First-principles data

## Al2SbP (space group No. 122)
WC results
remark: doubtful: it includes the strain energy of another functional's geometry
E_form: -0.23 eV atom⁻¹

## Ti4Ag3 (space group I4/mmm), (110) surface, 10.2 Å film
DFT-r2SCAN results
average nearest-neighbor distance: 2.791 Å
separation of the film's two opposite outermost atomic planes: 8.164 Å
min. internuclear distance: 2.712 Å

## Nb2Fe3Al (space group No. 194)
rev-vdW-DF2 results
remark: doubtful: it includes the strain energy of another functional's geometry
E_form: -0.28 eV atom⁻¹

## Y5Rh2Pt (space group No. 69), neutral Pt-on-Rh antisite, vs. pure elements, 32 atoms/cell
DFT-PBEsol results
formation energy: -0.79 eV

## YAuSi (space group P-6m2)
HSE12s results
mean density of states in a window of roughly ±0.4 eV centred on EF: 0.452 states/eV per atom

## α-SnS (space group Pnma), Se substituting for Sn, 1 in 16
r2SCAN+SOC results
computed largest energy gap near the Fermi level: 1.107 eV
computed occupied-unoccupied gap: 1.107 eV
experiment: undoped SnS (Pnma): band gap = 1.06 eV (single crystal, XPS and inverse photoemission)

## Ta2CrS6 (space group No. 162)
SCAN+rVV10 results
net magnetization: 0.22 μB/atom

## Ta4AlGe (100) surface (space group No. 97), thickness t = 6.2 Å
DFT-HSE06 results
remark: doubtful: it includes the strain energy of another functional's geometry
specific surface energy: 3.08 J/m^2

## CaMgLaAg (space group P4mm), (110) surface, 5.3 Å film
r2SCAN+SOC results
specific surface energy: 0.73 J/m^2

## Y2RuIn3 (space group No. 194), neutral In-on-Ru antisite, vs. pure elements, 36 atoms/cell
DFT-PBEsol results
formation energy: 0.10 eV

## V5RhSi2 (space group No. 115), neutral missing Si atom, supercell of 32 atoms
DFT-HSE06 results
mean density of states in a window of roughly ±0.4 eV centred on EF: 0.485 states/eV per atom

## ZrTaRu, film with its surfaces parallel to the (110) planes, thickness ≈ 11 Å, Rh substituted for the outermost Ru
HSE12s results
computed energy gap: 0.00 eV

## Nb4Mn5Al (space group No. 123)
DFT-HSE06 results
computed energy gap: 0.00 eV

## Sr2PdNiAs4 (space group No. 6)
DFT-r2SCAN results
lattice parameter along the a axis: 4.463 Å
b-axis lattice constant: 4.532 Å
lattice parameter c: 8.634 Å
density: 6.299 g/cm3
average nearest-neighbor distance: 2.647 Å
average distance d_avg from Sr to the 15 nearest atoms: 3.367 Å

## Pt2Pd12CdAg (space group No. 139)
MACE-MPA-0 (machine-learned potential) results
E_form: -0.08 eV atom⁻¹

## Zr6Ti12O (11-20) surface (space group No. 166), thickness t = 9.0 Å
DFT-r2SCAN results
average nearest-neighbor distance: 2.542 Å
separation of the film's two opposite outermost atomic planes: 7.700 Å
min. internuclear distance: 2.015 Å